Calculated properties

Crystal  Symmetry  System  Theory  Remark  Highest Γ-point phonon frequency [cm⁻¹]  experiment
Zr3Mo3C4Si2  P-3m1  -  SevenNet-l3i5 (machine-learned potential)  without LO-TO splitting  640  -
hexagonal Mn$_{4}$C$_{2}$AsCl  P$\bar{6}$m2  -  SevenNet-0 (machine-learned potential)  without LO-TO splitting  592  -
delta′-NbN  P63/mmc  +1% biaxial strain in the (0001) plane  PET-OMat-S (machine-learned potential)  without LO-TO splitting  638  -
tetragonal GeSi$_{4}$C$_{5}$  I$\bar{4}$m2  -  PET-OMat-S (machine-learned potential)  without LO-TO splitting  892  -
rhombohedral Y$_{2}$Sc$_{2}$GaN$_{5}$  R3m  -  PET-OMAD-S (machine-learned potential)  without LO-TO splitting  629  -
fluorite-type lutetium dihydride  -  -0.5% (111) biaxial strain  DFT-PBEsol  without LO-TO splitting  1218  unstrained LuH2 (Fm-3m): highest zone-centre phonon = 1200 cm⁻¹ (powder, Raman spectroscopy)
half-Heusler MgNiBi  -  -  DFT-PBE  without LO-TO splitting  215  -
tetragonal LaNi$_{2}$P$_{2}$  I4/mmm  -  PET-MAD-S 1.6 (machine-learned potential)  doubtful: it relaxed to a cell whose proportions differ from the given one's by over 8%; without LO-TO splitting  317  -
trigonal Ba$_{2}$SrTi$_{3}$O$_{9}$  P$\bar{3}$m1  -  MACE-MPA-0+D3(BJ) (machine-learned potential)  without LO-TO splitting  766  -
HfZrCu6B  P4mm  -  SevenNet-0 (machine-learned potential)  without LO-TO splitting  478  -
rhombohedral germanium(IV) oxide (GeO$_{2}$)  R32  -  DFT-PBE  without LO-TO splitting  926  GeO2 (rutile, P42/mnm): highest zone-centre phonon = 870 cm⁻¹ (B2g Raman)
Bi$_{2}$Te$_{2}$Se  -  two-dimensional (2D) nanosheet, -2% in-plane biaxial strain  DFT-PBEsol  without LO-TO splitting  166  -
B1 silver monochloride  -  -  PBE+D3  without LO-TO splitting  105  highest zone-centre phonon = 119 cm⁻¹ (25 K, far-infrared reflection)
hcp Zn  P63/mmc  -  DFT-r2SCAN  without LO-TO splitting  153  highest zone-centre phonon = 4.57 THz (hcp, 80 K, Γ3+ mode)
monoclinic NiPtGeSi  Pm  -  MACE-MPA-0 (machine-learned potential)  without LO-TO splitting  361  -
cubic Cs$_{2}$WI$_{6}$  Fm$\bar{3}$m  -  DFT-PBE  without LO-TO splitting  159  -